Within PBEsol, trigonal Sr2TiMnTe6 [P-3m1, no. 164] is found to have a net magnetic moment μ of 0.32 μ_B/atom.

Within PBEsol, monoclinic MnFe5 [P2/m, no. 10] (-1% isotropic strain within the (010) plane) is found to have a net magnetic moment μ of 1.85 μ_B/atom.

Within PBEsol, Co3Pt2Ni3 [P4mm] is found to have a net magnetic moment μ of 1.03 μ_B/atom.

tetragonal MgMn2O4 [I4_1/a, no. 88] was studied in LDA (remark: not the ground state), where its net magnetic moment μ equals 1.14 μ_B/atom. Experimentally, MgMn2O4 (phase not stated) has a saturation moment per atom of 0.029 μB (4.2 K, approximate).

RuCoNi2 [Cc] (+2.4% uniaxial strain along [100]) was studied in r2SCAN, where its net magnetic moment μ equals 1.02 μ_B/atom.

Within vdW-DF, LiV2O4 spinel (starting space group Imma) is found to have a net magnetic moment μ of 0.42 μ_B/atom.

Within r2SCAN, YFeS3 [Pm-3m] (on the lattice of LaFeS3) is found to have a net magnetic moment μ of 0.66 μ_B/atom.

orthorhombic CuFeSeTe [Pmm2, no. 25] (+0.8% isotropic strain within the (001) plane) was studied in rev-vdW-DF2, where its net magnetic moment μ equals 0.00 μ_B/atom.

orthorhombic NbTi3O8 [C222, no. 21] was studied in PBE, where its net magnetic moment μ equals 0.03 μ_B/atom.

HgMnSi [F-43m] (on the lattice of AuMnSi) was studied in PBE, where its net magnetic moment μ equals 1.42 μ_B/atom.

tetragonal NiIn2O4 [I4/mmm, no. 139] (in the NiY2O4 lattice) was studied in r2SCAN, where its net magnetic moment μ equals 0.24 μ_B/atom.

hexagonal Mo3VS8 [P-6m2, no. 187] was studied in r²SCAN+rVV10, where its net magnetic moment μ equals 0.08 μ_B/atom.

Within PBEsol, rhombohedral NiPt [R-3m, no. 166] (+2.4% [0001] uniaxial strain) is found to have a net magnetic moment μ of 0.51 μ_B/atom. When unstrained Ni0.5Pt0.5 (alloy, Fm-3m) is measured, the saturation moment per atom is 0.22 μB (average moment per atom).

Within PBE, monoclinic Mn2SnMoO7 [Cm, no. 8] (+2% isotropic strain within the (001) plane) is found to have a net magnetic moment μ of 0.91 μ_B/atom.

Within PBEsol, L11 CoPt [R-3m] (-4.5% uniaxial strain along [0001], other dimensions held) is found to have a net magnetic moment μ of 1.03 μ_B/atom. As measured, unstrained CoPt (CuAu type, P4/mmm) has a saturation moment per atom of 1 μB (0 K, ordered state).

monoclinic NiMn6SnO12 [Cm, no. 8] was studied in r2SCAN, where its net magnetic moment μ equals 1.10 μ_B/atom.

Within PBE, tetragonal Co2HfPt2 [I4/mmm, no. 139] is found to have a net magnetic moment μ of 0.67 μ_B/atom.

hexagonal Zr3Co3C5 [P6_3/mmc, no. 194] was studied in PBE, where its net magnetic moment μ equals 0.00 μ_B/atom.

Li2NbOsO6 [R-3] was studied in WC, where its net magnetic moment μ equals 0.19 μ_B/atom.

cubic CoNiSi [F-43m, no. 216] (in the PtNiSi lattice) was studied in vdW-DF-cx, where its net magnetic moment μ equals 0.56 μ_B/atom.

Within WC, monoclinic VPtSe4 [P2/m, no. 10] is found to have a net magnetic moment μ of 0.21 μ_B/atom.

Within r2SCAN, hexagonal K3FeSi2O7 [P6_3/mmc, no. 194] is found to have a net magnetic moment μ of 0.39 μ_B/atom.

Within SCAN, monoclinic Cs2Cu2Cl3Br3 [Cm, no. 8] is found to have a net magnetic moment μ of 0.20 μ_B/atom.

Within PBEsol, monoclinic Mo3Fe3GaGe [Pm, no. 6] (in the Mo3Fe3SnGe lattice) is found to have a net magnetic moment μ of 0.83 μ_B/atom.